- FePtNi₆ (space group Cmcm), +1.5% biaxial strain in the (010) plane: WC near-Fermi-level density of states (DOS, window half-width ≈ 0.4 eV) 1.193 states/eV per atom, electron spin polarization in an energy window around EF -51.96 %, max. atomic spin moment ms 2.884 Bohr magnetons
- Cu₂Al₃ (space group P3̄m1): PET-OMat-S (machine-learned potential) lowest q = 0 optical phonon frequency ν_opt (minus sign if imaginary) 118.0 1/cm
- BaSnO2S (space group P4/mmm), at 10 GPa: CHGNet 0.3.0 (machine-learned potential) cell volume per atom 17 Å3/atom
- rock-salt InSb (space group Fm3̄m): DFT-PBE near-Fermi-level density of states (DOS, window half-width ≈ 0.2 eV) 0.670 states/eV per atom, ⟨vF⟩ 9.570 10⁵ m/s
- K₃TeF (space group Pm3̄m), +2.4% biaxial strain in the (001) plane, other dimensions held: DFT-PBEsol calculated lowest direct band-gap energy E_dir 2.205 eV
- beta-Si₃N₄, started as P63/m: DFT (LDA) average high-frequency dielectric constant 4.290; vs lab value: electronic permittivity = 4
- Ag₂TaNbO₆ (space group P4/mmm): DFT-r2SCAN calculated energy gap 2.0 eV
- Bi2Te2S (space group R-3m): PBE+D3(BJ) (remark: doubtful: the gap is so narrow that the bands may be crossed or inverted) calculated energy gap 0.1 eV; vs lab value: band gap = 0.22 eV (polycrystal, from the Seebeck coefficient against temperature)
- W₂MoGe₂Si₄ (space group Cm), -3% uniaxial strain along [010]: DFT-PBEsol near-Fermi-level density of states (DOS, window half-width ≈ 0.2 eV) 0.169 states/eV per atom, total energy per atom referenced to zero strain 14.68 meV atom⁻¹, σ_uniaxial (tensile > 0) -11.31 GPa
- beta-quartz SiO₂, +1.5% biaxial strain in the (0001) plane: DFT-PBEsol lattice constant a 5.160 Å, unit-cell edge length c 5.461 Å, mass density 2.377 g cm⁻³, mean nearest-neighbor separation 1.621 Å, minimum first-shell coordination distance d_min of Si 1.621 Å, longest Si bond length in the first coordination shell 1.621 Å; vs lab value: unstrained SiO2 (high quartz (hexagonal), P6222): a = 5.01, c = 5.47 Å (high-temperature form); unstrained SiO2 (β-quartz, P6222): density = 2.533 g/cm³ (high-temperature phase)
- RbCdBr₃ (space group P6₃mc): SevenNet-0 (machine-learned potential) cell volume per atom 35 Å3/atom
- GaBNAs (space group P6̄m2), at 0.5 GPa: r²SCAN+D3(BJ) cell volume per atom 17 Å3/atom
- TaNb₂VO₁₀ (space group P4̄): MACE-MPA-0 (machine-learned potential) (remark: doubtful) compression modulus 72 GPa
- GeSi₅N₈ (space group I4̄): DFT-PBEsol calculated energy gap 3.6 eV
- B1 YN: DFT-r2SCAN lattice constant a 4.896 Å, mass density 5.824 g cm⁻³, mean nearest-neighbor separation 2.448 Å; vs lab value: a = 4.877 Å (diffraction), density = 5.9 g/cm³ (cubic, theoretical density)
- NaCuO (space group F4̄3m): DFT-PBE calculated energy gap 0.0 eV
- LiBiTiSnO₆ (space group R3), +0.75% uniaxial strain along [11-20]: HSEsol calculated energy gap 3.5 eV
- SrTiO3 (space group Amm2): TPSS calculated energy gap 2.1 eV; vs lab value: SrTiO3 (Pm-3m): band gap = 3.2 eV (298 K)
- AlBO3 (space group R-3c), on the lattice of CrBO3: PET-OMat-S (machine-learned potential) (remark: without LO-TO splitting) ω_max(Γ) 1138 1/cm
- NbW₆MoPt₄ (space group Pm): SevenNet-l3i5 (machine-learned potential) E_f -0.1 eV/atom
- CoNiSi₂ (space group P2₁), +1% uniaxial strain along [001]: MACE-MPA-0 (machine-learned potential) total energy per atom referenced to zero strain 0.769 meV atom⁻¹, σ_uniaxial (tensile > 0) 2.222 GPa
- GaAlS3 (space group Cm), on the lattice of GaAlSe3: HSE06@PBE calculated energy gap 1.2 eV
- MgZrTa₂O₈ (space group P2): DFT-HSE06 calculated energy gap 5.5 eV
- CoPdTe4 (space group P2/m), -1.6% biaxial strain in the (001) plane: DFT (LDA) lattice constant a 5.056 Å, b-axis lattice constant 3.775 Å, unit-cell edge length c 6.864 Å, mass density 8.569 g cm⁻³, mean nearest-neighbor separation 2.527 Å, minimum first-shell coordination distance d_min of Co 2.498 Å
- CdIn₂S₄ (space group Aem2): DFT-r2SCAN E_f -0.8 eV/atom
- SnGeSe₂ (space group Pmc2₁), +1.5% biaxial strain in the (001) plane: HSE06@PBE calculated lowest direct band-gap energy E_dir 1.203 eV
- ZrSiS (space group P4/nmm): DFT-PBE lattice constant a 3.551 Å, unit-cell edge length c 8.149 Å, mass density 4.891 g cm⁻³, mean nearest-neighbor separation 2.613 Å; vs lab value: a = 3.544 Å (tetragonal), density = 4.96 g/cm³ (tetragonal, calculated from X-ray cell)
- HgMn4V3O12 (space group R-3): DFT-r2SCAN net magnetization 1.0 μB/atom
- AgCrS₂ (space group R3m), -2% uniaxial strain along [0001]: DFT-PBE net magnetization 0.8 μB/atom
- CaPbHf2O6 (space group P4/mmm): SevenNet-0 (machine-learned potential) compression modulus 167 GPa
- Ca₂Zr₂SSe₅ (space group Amm2): SevenNet-l3i5 (machine-learned potential) (remark: without LO-TO splitting) ω_max(Γ) 360 1/cm
- LuTaO4 (space group P2/c), +1.5% uniaxial strain along [100]: DFT-PBE (remark: doubtful: this method may have relaxed the cell to another structure than the given one) lattice constant a 5.081 Å, b-axis lattice constant 5.702 Å, unit-cell edge length c 5.223 Å, mass density 9.233 g cm⁻³, mean nearest-neighbor separation 1.986 Å, minimum first-shell coordination distance d_min of O 1.903 Å; vs lab value: LuTaO4 (M'-type fergusonite, P2/a, P2/c): a = 5.237, b = 5.424, c = 5.058 Å (ceramic, P2/a setting, powder XRD, on the paper's own axes); unstrained LuTaO4 (phase not stated): density = 9.75 g/cm³